r²SCAN gives KTP-type GeO5PRb a calculated band gap of 4.23 eV.
HSE06 gives ClMg2P (#166) a calculated band gap of 1.99 eV.
r²SCAN predicts that GeU2 (#62) has a calculated band gap of 0.00 eV.
r²SCAN predicts that CsLuBiF7 (P1) (no spin) has a calculated band gap of 5.51 eV.
HSE06 gives KPt2ScO6 (C2/m) a calculated band gap of 3.66 eV.
HSE06 gives RbAuBr3 (C2/m) a calculated band gap of 0.85 eV.
r²SCAN gives KMg4P3 (#166) a calculated band gap of 1.61 eV.
GW (G0W0@r²SCAN) predicts that Al2Se4Sr (#40) (start: r²SCAN) has a calculated band gap of 4.61 eV.
In experiments on Cu2GeK2S4 (monoclinic), the band gap is 2.3 eV (single crystal). HSE06 predicts that Cu2GeK2S4 (#23) has a calculated band gap of 2.22 eV.
r²SCAN predicts that In4Pt2Sc5 (#55) has a calculated band gap of 0.00 eV.
DD-RSH-CAM with spin-orbit coupling gives AlLiS4Zn2 (#82) a calculated band gap of 4.89 eV.
r²SCAN predicts that As2Fe3Mn (#99) has a calculated band gap of 0.00 eV.
HSE06 gives CdSiAsP (I212121) a calculated band gap of 1.85 eV.
r²SCAN gives Li2O2Pb (#12) a calculated band gap of 2.04 eV.
HSE06 with spin-orbit coupling gives Zr3Te2S2Cl4 (P2) a calculated band gap of 0.64 eV.
HSEsol predicts that As3CsK2Zn3 (#8) has a calculated band gap of 0.99 eV.
HSE06 gives AsMnTe (#14) a calculated band gap of 0.00 eV.
HSE06 gives BF4In (#62) a calculated band gap of 5.36 eV.
When Rb2Te (phase not stated) is measured, the band gap is 3.3 eV. HSE06 predicts that Rb2Te (#148) has a calculated band gap of 1.94 eV.
HSE06 gives HgAl2Te4 (I-42m) a calculated band gap of 1.87 eV.
PBE predicts that Cs4Se4Ti (#137) has a calculated band gap of 2.20 eV.
Measurements on BiOI (P4/nmm) find a band gap of 1.89 eV (298 K, indirect, optical absorption). HSE06 gives BiOI (R-3m) a calculated band gap of 2.43 eV.
r²SCAN predicts that Fe11Co3Ir2 (Pm-3m) has a calculated band gap of 0.00 eV.
Experimentally, BaMo2O8Sr (alloy, I41/a) has a band gap of 4.71 eV (nanostructure, UV-visible absorption). HSE06 predicts that BaMo2O8Sr (#82) has a calculated band gap of 5.54 eV.